Calculated properties

Formula; Space group; System; Functional; Remark; Result; observed
NaFeO2; Pna21; -; HSEsol; -; spin contribution to the Fe magnetic moment 3.69 Bohr magnetons; ordered moment 4.2 μB (β, for Fe, 290 K)
rock-salt CsF; Fm-3m; -; r²SCAN0; -; computed minimum direct energy gap 8.55 eV; -
scheelite SrWO4; -; -; rVV10; without LO-TO splitting; highest-frequency Γ mode without LO–TO splitting 887 cm⁻¹; highest zone-centre phonon 921 cm⁻¹ (room-temperature Raman scattering)
demicheleite-(Cl) (BiSCl); Pnma; -; DFT-PBE; it relaxed far from the starting structure; volume per atom 30.1 A^3/atom; volume 25.33 Å³/atom (diffraction)
Ni2TaAl; Fm-3m; -; optB86b-vdW; -; volume per atom 13.2 A^3/atom; -
rock-salt CeN; -; -; vdW-DF-cx; -; E_f -1.62 eV/atom; formation enthalpy -326.4 kJ/mol (298 K)
alpha-NbO2; -; -; revPBE+D3; -; "P-wave velocity 7.46 km/s; vT 3.70 km/s; TD 540 K"; longitudinal speed of sound 7.832 km/s (tetragonal, 296 K, Hill average from single-crystal constants, ultrasonic pulse), transverse speed of sound 4.041 km/s (tetragonal, 296 K, Hill average from single-crystal constants, ultrasonic pulse), Debye temperature 591 K (single crystal, 295 K, from elastic constants, ultrasonic pulse transit times)
BaHo2CuO5; Pnma; -; r²SCAN+rVV10; -; volume per atom 13.3 A^3/atom; volume 13.67 Å³/atom (diffraction)
KZn4(BO3)3; P2/c; on the r2SCAN structure; evGW0; -; computed electronic band gap 6.36 eV; -
AgBiP2S6; P-1; -; r²SCAN0; -; "unit cell dimension a 6.438 angstrom; unit cell dimension b 7.367 angstrom; c 9.796 angstrom; lattice angle α 94.06 °; β 90.11 °; unit-cell parameter γ 95.97 °"; a = 6.383, b = 7.144, c = 9.537 Å (single crystal, 298 K, single-crystal X-ray diffraction, on the paper's own axes)
B2 CsAu; -; r²SCAN-relaxed geometry; G₀W₀@PBE; -; computed minimum direct energy gap 2.98 eV; -
ZnIn2Te4; I-4; -; DFT-PBE; -; "unit cell dimension a 6.247 angstrom; c 12.623 angstrom"; a = 6.122, c = 12.24 Å (defect chalcopyrite, 298 K)
GdPdBi; F-43m; -; vdW-DF3-opt2; -; spin contribution to the Gd magnetic moment 6.95 Bohr magnetons; -
AuSe; C2/m; -; HSEsol; -; computed minimum direct energy gap 1.59 eV; -
Na2ZnSn2S6; Fdd2; -; vdW-DF-cx; -; computed electronic band gap 1.68 eV; band gap 2.71 eV (orthorhombic)
Tl4CdI6; P4/mnc; -; r²SCANh; -; volume per atom 38.6 A^3/atom; volume 37.19 Å³/atom (293 K, diffraction)
Th7Rh3; P63mc; -; r²SCAN-L; -; E_f -0.58 eV/atom; formation enthalpy -757.3 kJ/mol (hexagonal, 298 K)
FeGe(OH)6; P1; -; HSEsol; -; computed minimum direct energy gap 3.41 eV; -
ZnGa2O4 spinel; -; -; B3LYP; -; bulk elastic modulus 183 GPa; bulk modulus 233 GPa (spinel)
strontianite (SrCO3); -; -; RPBE; -; computed electronic band gap 4.62 eV; -
LaCuOSe; P4/nmm; -; r²SCAN+D3; -; volume per atom 17.8 A^3/atom; volume 18.19 Å³/atom (diffraction)
γ-CuI; F-43m; -; r²SCANh; -; bulk elastic modulus 42 GPa; bulk modulus 36.6 GPa (powder, high-pressure neutron diffraction)
Fe2MnSi; Fm-3m; -; rVV10; in its own antiferromagnetic order; magnetic moment 0.00 Bohr magnetons per atom; saturation moment per atom 0.625 μB (isothermal magnetization at 100 K)
Ag2WO4; Pnn2; -; PBE+U; the highest of several in any direction; zone-center LO phonon frequency 861 cm⁻¹; -
cotunnite-type SrH2; -; -; DFT-HSE06; -; volume per atom 14.8 A^3/atom; volume 14.93 Å³/atom (293 K, diffraction)
scheelite-type PbWO4; I41/a; -; PBE+D3; "D3 may have made this false; of the electrons alone, at long wavelengths"; "refractive index n 2.20; linear birefringence 0.0669"; refractive index 2.269 (stolzite, at 589 nm), size of the birefringence 0.08 (stolzite, at 589 nm)
ilmenite NiTiO3; R-3; -; RPBE; -; electronic contribution to the dielectric constant 7.78; -
YSi2; P6/mmm; -; r²SCANh; -; volume per atom 18.9 A^3/atom; volume 17.71 Å³/atom (diffraction)
wurtzite ZnO; -; -; r²SCAN0; -; computed minimum direct energy gap 3.57 eV; band gap 3.37 eV (300 K)
FeAl; Pm-3m; -; DFT-HSE06; in its own antiferromagnetic order; magnetic moment 0.00 Bohr magnetons per atom; -
Cs2Sb; Pnma; -; HSE06+D3; -; volume per atom 44.2 A^3/atom; volume 46.27 Å³/atom (diffraction)
orthorhombic SiSe2; Ibam; -; revTPSS; it relaxed far from the starting structure; computed minimum direct energy gap 3.01 eV; -